- β-NaFeO2-type LiGaS<sub>2</sub>: PBE formation energy -1.03 eV/atom
- CaWO<sub>4</sub> [I4<sub>1</sub>/a]: r2SCAN0 lattice constant a 5.222 Å, lattice constant c 11.285 Å; vs measured: a = 5.25, c = 11.39 Å (scheelite)
- CsCl-type RhGa: PET-MAD (a learned potential that was trained on r2SCAN), at its own relaxed structure and not DFT's formation energy -0.74 eV/atom; vs measured: formation enthalpy -146.4 kJ/mol, or -0.7587 eV/atom (powder, high-temperature direct synthesis calorimetry)
- CsCuZrS<sub>3</sub> [Cmcm]: r2SCAN-L computed band gap 0.83 eV; vs measured: band gap 1.42 eV (diffuse reflectance)
- Nd<sub>2</sub>Te<sub>3</sub> [Pnma]: PBEsol lattice constant a 12.208 Å, lattice constant c 11.741 Å; vs measured: a = 12.186, b = 4.387, c = 11.869 Å (153 K, diffraction, on the paper's own axes)
- chalcopyrite CuInTe<sub>2</sub>: r2SCANh computed band gap 1.02 eV; vs measured: band gap 0.95 eV (chalcopyrite, 298 K)
- sodium bromate [P2_13]: PBEsol bulk modulus 29 GPa; vs measured: bulk modulus 29.71 GPa (cubic, single crystal, 300 K, Hill average of single-crystal constants, adiabatic, ultrasonic pulse)
- ThOS [P4/nmm]: r2SCAN formation energy -3.36 eV/atom
- red bronze KMo3O9 [C2/m]: r2SCAN+U formation energy -2.00 eV/atom
- Ag2MoO4 [Fd-3m], on the r2SCAN+D4 structure: r2SCAN (remark: of the electrons alone, at long wavelengths) refractive index 2.21, birefringence 0.000
- Cr<sub>2</sub>SiO<sub>4</sub> [Fddd]: r2SCAN+U (remark: in its own antiferromagnetic order) net magnetic moment 0.00 μB/atom
- NaLiHSiB<sub>3</sub>O<sub>8</sub> [P2<sub>1</sub>/c]: revPBE+D3 bulk modulus 66 GPa
- CsCl-type CsI: PBE+D3 (remark: without LO-TO splitting) highest zone-center phonon frequency 58 cm-1; vs measured: highest zone-centre phonon 63.7 cm⁻¹ (give or take 1.7)
- ferrosilite (FeSiO<sub>3</sub>) [Pbca]: HSE06 computed least direct gap 3.28 eV
- rock salt BaTe [Fm-3m]: MS2 volume 43.5 Å³/atom; vs measured: volume 42.62 Å³/atom (diffraction)
- η-carbide-type Ti<sub>4</sub>Ni<sub>2</sub>O: HSE06+D3 spin moment of Ti 0.47 μB, spin moment of Ni 0.54 μB
- BiTeI [P3m1]: BLYP (remark: it relaxed far from the starting structure) highest phonon at Γ with LO-TO splitting 136 cm⁻¹
- half-Heusler ZrCoSb [F-43m]: optB88-vdW volume 18.9 Å³/atom
- LiCrGe<sub>2</sub>O<sub>6</sub> pyroxene: revPBE net magnetic moment 0.30 μB/atom
- rock salt YbS [Fm-3m]: PBE+D3 TO phonon at Γ 239 cm⁻¹; vs measured: zone-centre TO phonon 199 cm⁻¹ (IR)
- cerussite (PbCO<sub>3</sub>) [Pnma]: HSE06+D3 (remark: D3 may have made this false) volume 13.4 Å³/atom; vs measured: volume 13.54 Å³/atom (diffraction)
- B1 GdN: HSE06 net magnetic moment 3.50 μB/atom; vs measured: saturation moment per atom 3.5 μB
- NiTa<sub>2</sub>O<sub>6</sub> [P4<sub>2</sub>/mnm], lattice parameters and atomic positions from r2SCAN+U: HSE06 computed least direct gap 4.51 eV
- SrCu2O2 [I41/amd]: optB88-vdW lattice constant a 5.486 Å, lattice constant c 9.866 Å; vs measured: a = 5.48, c = 9.82 Å